With DFT-PBE, we obtain for MnHg2S3 (I-4m2) (+0.5% biaxial strain in the (100) plane) a magnetization M of 0.00 μ_B/atom.

With DFT (LDA), we obtain for D03 Fe3Ge a magnetization M of 1.32 μ_B/atom. In the lab, it shows a saturation moment per atom of 1.323 μB (saturation magnetisation).

Calculations on Hf2TiTaO8 (hafnium titanium tantalum oxide) (#3) (using the Hf2TiVO8 cell parameters) with DFT-PBEsol yield a magnetization M of 0.05 μ_B/atom.

Calculations on Rh6EuGeSi3 (#187) with PBE+U yield a magnetization M of 0.63 μ_B/atom.

Calculations on MnNbO4 (manganese niobium oxide) (#65) with r2SCAN+rVV10 (remark: not the ground state) yield a magnetization M of 0.67 μ_B/atom.

Calculations on Fe3Co2Ni intermetallic (#164) with DFT-PBEsol yield a magnetization M of 2.09 μ_B/atom.

Calculations on Ti2Nb3VN6 (titanium niobium vanadium nitride) (#8) with DFT-PBEsol yield a magnetization M of 0.00 μ_B/atom.

Calculations on Co4N (tetracobalt nitride) (#215) with DFT-PBEsol yield a magnetization M of 0.82 μ_B/atom.

Calculations on Pb2CaFeO4 (lead calcium iron oxide) (#47) with DFT-PBE yield a magnetization M of 0.41 μ_B/atom.

Calculations on ZrNbMn intermetallic (#74) with SCAN yield a magnetization M of 0.30 μ_B/atom.

With DFT-PBE, we obtain for Mg2Mn2As (magnesium manganese arsenide) (#42) a magnetization M of 1.11 μ_B/atom.

With PBE+U, we obtain for Li2Cr3O7 (P21/m) a magnetization M of 0.50 μ_B/atom.

Calculations on GdScTe2 (R-3m) (-1.6% uniaxial strain along [1-100]) with DFT (r2SCAN) yield a magnetization M of 1.74 μ_B/atom.

With DFT (LDA), we obtain for NiCo5Pd2 (P3m1) (-3% biaxial strain in the (0001) plane) a magnetization M of 1.09 μ_B/atom.

With DFT (r2SCAN), we obtain for Ba4Ni2In2O9 (barium nickel indium oxide) (#69) a magnetization M of 0.00 μ_B/atom.

Calculations on CoFe intermetallic (#65) (under 8 GPa) with WC yield a magnetization M of 2.08 μ_B/atom. Measurements on CoFe (CuZn type, Pm-3m) at ambient pressure find a saturation moment per atom of 2.35 μB (0 K, ordered state).

Calculations on Mn3PdN (manganese palladium nitride) (#115) with DFT (r2SCAN) yield a magnetization M of 0.00 μ_B/atom.

Calculations on La2RuGaO6 (lanthanum ruthenium gallium oxide) (#87) with DFT-PBEsol yield a magnetization M of 0.10 μ_B/atom.

With DFT (LDA), we obtain for MoVSe4 (molybdenum vanadium selenide) (#187) ((0001)-plane biaxial strain: -2.25%, cell clamped out of plane) a magnetization M of 0.12 μ_B/atom.

Calculations on VOCl (vanadium(III) oxide chloride) (#59) (ε_biax = -2.4% in the (001) plane) with DFT (LDA) yield a magnetization M of 0.67 μ_B/atom.

With DFT-PBE, we obtain for β-titanium(III) chloride (using the ZrCl3 cell parameters) a magnetization M of 0.05 μ_B/atom.

Calculations on beta-erbium disilicate with DFT-PBEsol yield a magnetization M of 0.55 μ_B/atom.

Calculations on Pb2NiWO6 (Fm-3m) with DFT (r2SCAN) yield a magnetization M of 0.00 μ_B/atom.

With DFT-PBEsol, we obtain for Ba2RuSnO6 (barium ruthenium tin oxide) (#123) (ε_biax = -0.5% in the (001) plane) (remark: doubtful) a magnetization M of 0.03 μ_B/atom.

With DFT (r2SCAN), we obtain for Mn2BaGe2O8 (#2) a magnetization M of 0.61 μ_B/atom.

Calculations on KFe2As2 (potassium iron arsenide) (#139) with DFT-PBEsol yield a magnetization M of 0.34 μ_B/atom.

With DFT-PBE, we obtain for V2WMoS8 (P-6m2) (+2% uniaxial strain along [1-100]) a magnetization M of 0.13 μ_B/atom.

Calculations on Cr3NbN4 (chromium niobium nitride) (#123) (using the Ti3NbN4 cell parameters) with revPBE yield a magnetization M of 1.04 μ_B/atom.

With DFT (r2SCAN), we obtain for MgNiTi2O6 (magnesium nickel titanium oxide) (#146) (under 7.5 GPa) a magnetization M of 0.20 μ_B/atom.

Calculations on KMnP (potassium manganese phosphide) (#129) (under 8 GPa) with DFT-PBE (remark: not the ground state) yield a magnetization M of 0.41 μ_B/atom.

Calculations on MnGeO4 (#65) (+1.5% [001]/[010] shear strain) with DFT-PBE yield a magnetization M of 0.00 μ_B/atom.

Calculations on TiV2Co6Ni3 intermetallic (#166) with DFT-PBE yield a magnetization M of 0.29 μ_B/atom.